Computed values

HSE03 run on AISe (R3m, No. 160) finished: calculated band gap = 0.0 eV [experiment: AgInSe2 (chalcopyrite, I-42d): band gap = 1.23 eV (200 K, optical absorption)]